DFT results

Hf2ZrTiO8 in Pm, -3% biaxial strain in the (001) plane | PBEsol | theoretical band-gap energy 3.15 eV
ZrO₂ in P4₂/nmc, (110) plane strained biaxially by -3.6%, remaining dimensions unchanged | GW (G0W0@PBE) | theoretical band-gap energy 5.35 eV; vs experiment: unstrained ZrO2 (tetragonal, P42/nmc): band gap = 5.8 eV
Ga₂Al₂N₃P in P3m1 | LAK | theoretical band-gap energy 0.00 eV
BaCaCr₂O₆ in P4/mmm, ferromagnetic | PBE | theoretical band-gap energy 0.00 eV
Mg₂ZnHgSTe₃ in Pmm2, -0.5% (001) biaxial strain | r²SCAN | theoretical band-gap energy 1.02 eV
Mg₂Zn₂TeSe₃ in Fmm2 | r2SCAN0 | theoretical band-gap energy 3.50 eV
HfTaSi₂ in Pmmm | PBEsol | theoretical band-gap energy 0.00 eV
SnTiO₃ in Amm2, at p = 5 GPa | PBE | theoretical band-gap energy 1.33 eV; vs experiment: SnTiO3 (R-3) at ambient pressure: band gap = 1.82 eV (powder, diffuse reflectance)